First-principles data

Formula & Space group & Method & Remark & Result & experiment \\
\hline
MoSe2 & P63/mmc & HSE06+D3 & - & E_f -0.7 eV per atom & formation enthalpy = -234.4 kJ/mol (298 K, fluorine combustion calorimetry) \\
Tl2SrO2 & P-3m1 & r2SCAN & - & effective mass of electrons 0.30 mₑ & - \\
Sr5Au4Te3 & P-3m1 & r2SCAN+rVV10 & - & calculated density 7.15 g/cc; ΔE vs. competing phases 28 meV per atom; cohesive energy 4.08 eV per atom; electronic density of states at the Fermi level N(EF) 0.09 per eV per atom & - \\
Fe2P-type BaI2 & - & HSE06 & - & computed energy gap 3.9 eV & - \\
In2GeI4 & Pbam & r2SCAN+rVV10 & - & magnetization M 0.0 μB/atom & - \\
SrNb2O6 & P21/c & r2SCAN & - & mean atomic volume 13 Å³ per atom & volume = 13.18 Å³/atom (diffraction) \\
LiAsP2O7 & P21/c & r2SCAN & - & E_f -2.1 eV per atom & - \\
B19 TiPt & Pmma & time-dependent LDA & - & main EELS peak energy (TDDFT) 24.8 eV & - \\
Na3AgBr4 & Pm-3m & HSE06 & - & computed energy gap 2.7 eV & - \\
CaNi4As2 & P42/mnm & r2SCAN+rVV10 & - & magnetization M 0.0 μB/atom & - \\
ZnBe2Cl6 & Ccce & r2SCAN+rVV10 & without LO-TO splitting & ω_max(Γ) 654 cm-1 & - \\
Hf2IrSi & Amm2 & rev-vdW-DF2 & - & mean atomic volume 18 Å³ per atom & - \\
Ti3AlN & P63/mmc & PBE & - & calculated density 4.31 g/cc; ΔE vs. competing phases 101 meV per atom; cohesive energy 5.80 eV per atom; electronic density of states at the Fermi level N(EF) 0.86 per eV per atom & - \\
Pr4Sc3Rh5O18 & P21 & r2SCAN & - & mean atomic volume 12 Å³ per atom & - \\
ErCdGa3 & Imma & a learned potential, quasi-harmonic to first order, on a structure that the potential relaxed and DFT didn't & - & mean linear thermal expansivity at room temperature calculated with a machine-learned force field (MLFF) 17.8 ppm/K; Grüneisen parameter γ at room temperature (MLIP) 1.88; constant-volume temperature derivative of pressure at room temperature from a machine-learned force field 3.92 MPa/K; a-axis CTE at room temperature (MLIP) 17.1 ppm/K; MLIP-predicted axial thermal expansion coefficient αb at room temperature 19.7 ppm/K; thermal expansion coefficient along the c axis at room temperature from a machine-learned potential 16.7 ppm/K & - \\
Hg3GeF6 & R-3 & HSE06 & - & computed Eg (direct) 3.37 eV & - \\